Calculated properties

r²SCAN+U gives trigonal NiMnUO₆ (No. 149) a volume of 11 A^3/atom. r2SCAN meta-GGA gives IrGe (Pnma) a volume of 16 A^3/atom. When it is measured, the volume is 15.37 Å³/atom (diffraction).